DFT results

Task: estimate the SG4 result for Ni2 Si2 Zr1 (Fmmm).
Answer: DOS within ~0.4 eV of EF 0.603 states/eV per atom

Q: What does MS0 give for a neutral vacancy on the Ir sublattice in Au3 Ir3 La8 Rh1 (R-3m) (30-atom cell)?
A: The DOS within ~0.4 eV of EF is 0.674 states/eV per atom.

Task: estimate the hybrid DFT (HSE06) result for Hg incorporated on the Ga sublattice in Ba2 Ga6 Ir1 Ru1 (Fm-3m) (1 in 24).
Answer: DOS within ~0.4 eV of EF 0.346 states/eV per atom

Task: estimate the hybrid DFT (HSE06) result for Sn incorporated on the Ga sublattice (11-fold site) in Ga5 Y1 Zn1 (P4/mmm) (1 in 20).
Answer: DOS within ~0.4 eV of EF 0.318 states/eV per atom

Task: estimate the DFT (r2SCAN) result for As incorporated on the Sn sublattice in Sn1 Ti3 (Pm-3m) (1 in 8).
Answer: DOS within ~0.4 eV of EF 1.303 states/eV per atom

In the lab, Mn2AlB2 (Cmmm) shows an ordered moment of 0.71 μB (for Mn, at 1.6 K, by neutron diffraction).
Task: estimate the optB88-vdW result for Mn2AlB2 MAB phase (Cmmm).
Answer: DOS within ~0.4 eV of EF 0.583 states/eV per atom, DOS spin polarization near EF 12.44 % and largest atomic spin magnetic moment 0.324 μB

Q: What does hybrid DFT (HSE06) give for a neutral Al-on-Rh antisite in Al3 Ca2 Rh1 (P63/mmc) (36-atom cell)?
A: The DOS within ~0.4 eV of EF is 0.366 states/eV per atom.

Task: estimate the HISS result for a neutral vacancy on the Si sublattice (3-fold site) in Sc3 Si5 (P31m) (24-atom cell).
Answer: DOS within ~0.4 eV of EF 0.275 states/eV per atom

Task: estimate the SG4 result for Sb incorporated on the Si sublattice in C2 Si1 V4 (Cmcm) (1 in 6).
Answer: DOS within ~0.4 eV of EF 0.641 states/eV per atom

Task: estimate the hybrid DFT (HSE06) result for Al1 Cu2 Sc3 (P4/mmm).
Answer: DOS within ~0.4 eV of EF 0.487 states/eV per atom

Task: estimate the DFT (r2SCAN) result for a neutral Ni-on-As antisite (4-fold site) in Y2Ni4GeAs3 (P-4m2) (30-atom cell).
Answer: DOS within ~0.4 eV of EF 0.523 states/eV per atom

Q: What does DFT (r2SCAN) give for As2 Cd2 Pb1 Sb2 Sn1 (C2)?
A: The DOS within ~0.4 eV of EF is 0.120 states/eV per atom and the energy of mixing ΔE_mix (reference states: CdSnAsSb and CdPbAsSb, both in space group I212121) is -0.067 meV atom⁻¹.